Simulation summary

| Formula | Space group | System | Method | Result | measured |
|---|---|---|---|---|---|
| SrZrO3 | Cmcm | - | MACE-MPA-0+D3(BJ) (machine-learned potential) | volume 14.1 Å³/atom | SrZrO3 (Pnma): volume = 13.79 Å³/atom (diffraction) |
| Cd3BeS2Te2 | Pm | -1.5% biaxial strain in the (001) plane | PBEsol | calculated band gap 0.31 eV | - |
| cubic Pb2AlNbO6 (lead aluminum niobium oxide) | Fm-3m | uniaxial ε_[110] = +2.4%, ε⊥ = 0 | HSE06+BSE | refractive index at 589 nm with excitons 2.634 | - |
| full-Heusler ZrCo2Ga | - | (001)-plane biaxial strain: +2%, cell clamped out of plane | LDA | net magnetic moment 0.21 μB/atom | - |